First-principles data

β-Nb3Br8 by HSEsol (remark: in its own antiferromagnetic order) => net magnetic moment 0.00 μB/atom
tetragonal BaC2 [I4/mmm, No. 139] by MS2 => formation energy 0.01 eV/atom; vs experiment: formation enthalpy = -18 kcal/mol, or -0.26 eV/atom (298 K)
perite PbBiO2Cl by HSE06, corrected for spin-orbit coupling => formation energy -1.10 eV/atom
Ba2B10O17 [P-1, No. 2], r²SCAN-relaxed geometry by G0W0 from r2SCAN => calculated least direct gap 9.11 eV
GdVO4 [I41/amd, No. 141] by B3LYP => volume 14.1 Å³/atom; vs experiment: volume = 13.63 Å³/atom (diffraction)
rock-salt RbF [Fm-3m, No. 225] by HSE06 hybrid DFT => Debye temperature 224 K; vs experiment: Debye temperature = 221 K (rocksalt, calorimetric, low-temperature limit)
DyVO4 [I41/amd], on the r2SCAN structure by B3LYP (remark: 4f levels left out) => calculated least direct gap 4.77 eV; vs experiment: band gap = 3.65 eV (powder, diffuse reflectance)
Fe2Ge3 [P-4c2, No. 116] by LAK => spin moment of Fe 2.49 μB
BeI2 [I41/acd, No. 142] by r2SCANh => calculated band gap 5.23 eV
B2 RuAl by BEEF-vdW, with its ensemble's spread => formation energy -0.67 eV/atom; vs experiment: formation enthalpy = -120 kJ/mol, or -0.64 eV/atom
K2WO4 [C2/m, No. 12] by PBE+D3 => lattice constant a 12.392 Å, lattice constant b 6.119 Å, lattice constant c 7.554 Å, cell angle β 115.75 degrees; vs experiment: a = 12.39, b = 6.105, c = 7.56 Å (crystal structure determination, on the paper's own axes)
rock-salt AgF [Fm-3m] by PBE+D3 (remark: the same as its TO mode, since it is a metal in this method) => LO phonon at Γ 181 cm⁻¹; vs experiment: zone-centre LO phonon = 9.6 THz (NaCl structure)
alpha-SnSe by rVV10 => elastic constant C33 35.4 GPa, elastic constant C44 29.7 GPa, elastic constant C66 10.8 GPa
wurtz-stannite Cu2ZnSiS4 by BLYP => calculated band gap 0.97 eV; vs experiment: band gap = 2.94 eV (orthorhombic, wurtzite-derived)
Dy4GaSbS9 [Aea2, No. 41] by HSE06+D3 (remark: 4f levels left out) => calculated least direct gap 3.14 eV; vs experiment: band gap = 2.58 eV (orthorhombic)
ScF3 [Pm-3m, No. 221] by vdW-DF2 => bulk modulus 88 GPa; vs experiment: bulk modulus = 60 GPa (powder, high-pressure diffraction in silicone oil)